At the DFT (r2SCAN) level, HfIr$_{12}$Sc$_{3}$ (P4/mmm) shows a volume of 15.1 Å³/atom.
According to DFT (r2SCAN), Rh3IrPt2 (P4/mmm) has a volume of 14.3 Å³/atom.
As measured, NH4BAsO4F (Cc) has a volume of 9.57 Å³/atom (293 K, diffraction). According to r²SCAN+rVV10, NH4BAsO4F (Cc) has a volume of 9.2 Å³/atom.
At the DFT (r2SCAN) level, Mn$_{2}$RhZn (F$\bar{4}$3m) shows a volume of 13.9 Å³/atom.
According to DFT (r2SCAN), AlMgRu (I4mm) has a volume of 15.4 Å³/atom.
According to DFT (r2SCAN), KDyO2 (R-3m) has a volume of 16.0 Å³/atom.
As measured, AlF5Tl2 (Cmcm) has a volume of 19.32 Å³/atom (diffraction). According to DFT (r2SCAN), AlF$_{5}$Tl$_{2}$ (Cmcm) has a volume of 18.2 Å³/atom.
According to DFT (r2SCAN), CrO$_{6}$PaPt (P$\bar{3}$1c) has a volume of 11.7 Å³/atom.
According to r²SCAN+rVV10, RbPbIrCl6 (P-31c) has a volume of 30.6 Å³/atom.
At the DFT (r2SCAN) level, K$_{2}$O$_{2}$Sn (P2$_{1}$2$_{1}$2$_{1}$) shows a volume of 21.8 Å³/atom.
According to DFT (r2SCAN), Au$_{2}$Ba$_{4}$Pd (C2/m) has a volume of 40.9 Å³/atom.
According to r²SCAN+U, Ba3CoNb2O9 (P-3m1) has a volume of 13.7 Å³/atom.
At the DFT (r2SCAN) level, As$_{3}$Ca$_{2}$PdRh$_{4}$ (P$\bar{4}$m2) shows a volume of 17.8 Å³/atom.
At the DFT (r2SCAN) level, Ge$_{3}$La$_{3}$Si (Imm2) shows a volume of 25.2 Å³/atom.
According to DFT (r2SCAN), P$_{3}$SSc$_{6}$Se$_{2}$ (C2/m) has a volume of 19.2 Å³/atom.
At the DFT (r2SCAN) level, Au$_{3}$Ge$_{4}$La$_{2}$Ti (P$\bar{4}$m2) shows a volume of 21.0 Å³/atom.
At the DFT (r2SCAN) level, BaLiO$_{3}$Y (Cmcm) shows a volume of 14.6 Å³/atom.
At the DFT (r2SCAN) level, CaLa5In4 (P4/mmm) shows a volume of 32.9 Å³/atom.
At the r²SCAN+rVV10 level, Ba$_{4}$N$_{4}$U (C2/m) shows a volume of 26.1 Å³/atom.
At the DFT (r2SCAN) level, K3Li2F6 (Fmmm) shows a volume of 14.3 Å³/atom.
According to DFT (r2SCAN), ScNi8P2 (C2/m) has a volume of 11.6 Å³/atom.
At the r²SCAN+U level, F$_{6}$PuRb$_{2}$ (P$\bar{3}$m1) shows a volume of 18.4 Å³/atom.
According to DFT (r2SCAN), CuGa$_{2}$PdTi$_{2}$ (P$\bar{6}$m2) has a volume of 14.9 Å³/atom.
At the DFT (r2SCAN) level, Mg3(AsO4)2 (P21/c) shows a volume of 13.2 Å³/atom.